rhombohedral Lu2Al2GaN5 (R-3m) (-3.6% [1-100] uniaxial strain) was studied in DFT-PBEsol, where its computed band gap equals 0.82 eV.

Within DFT-HSE06, tetragonal Zn4S3Te (I-42m) is found to have a computed band gap of 2.70 eV.

triclinic TaV2Ru3Co3Pt3 (P-1) was studied in DFT-r2SCAN, where its computed band gap equals 0.00 eV.

tetragonal MgZn3O4 (P-4m2) was studied in DFT-PBEsol, where its computed band gap equals 1.13 eV. Measurements on Mg0.25Zn0.75O (alloy, wurtzite, P63mc) find a band gap of 3.8 eV (film, 300 K, optical absorption).